Simulation summary

We ran r2SCAN on BiCoO3 (R3c) and found that its volume is 11.2 Å³ per atom.

When Al5Ga2Ti2 (I4/mmm) is calculated with r2SCAN, the volume is 15.9 Å³ per atom.

When CuSbSr3Te2 (P6_3/mmc) is calculated with r2SCAN+rVV10, the volume is 31.9 Å³ per atom.

We ran r2SCAN+rVV10 on Cl6HfZr2 (Cm) and found that its volume is 21.2 Å³ per atom.

When Ca6Ni16Si7 (R3m) is calculated with r2SCAN, the volume is 14.4 Å³ per atom.

When Al7Lu8O24Y (P-1) (non-spin-polarized) is calculated with PBE0, the volume is 10.4 Å³ per atom.

We ran r2SCAN on CLu3Ru (P4/mmm) and found that its volume is 19.0 Å³ per atom.

We ran r2SCAN on KSr3Ir2Ta2O12 (Pn-3) and found that its volume is 12.6 Å³ per atom.

We ran r2SCAN on RbW30Mo12Bi4 (Fmmm) and found that its volume is 18.0 Å³ per atom.

When pyrite-type RhSe2 (Pa-3) is calculated with r2SCAN+rVV10, the volume is 18.2 Å³ per atom. In experiments on it, the volume is 17.84 Å³/atom (diffraction).

When DyRuSi2 (Pbcm) is calculated with r2SCAN, the volume is 17.5 Å³ per atom.

We ran r2SCAN+rVV10 on Br2GeSb2 (P-3m1) and found that its volume is 32.2 Å³ per atom.

We ran r2SCAN on BeHfN2 (Cm) and found that its volume is 10.7 Å³ per atom.

When La2SbN (P4/nmm) is calculated with r2SCAN, the volume is 27.2 Å³ per atom.

We ran r2SCAN+rVV10 on Hg4MgTe5 (I-4m2) and found that its volume is 34.5 Å³ per atom.

We ran HSE06 on AgAlS4Sn (I-4) and found that its volume is 24.4 Å³ per atom.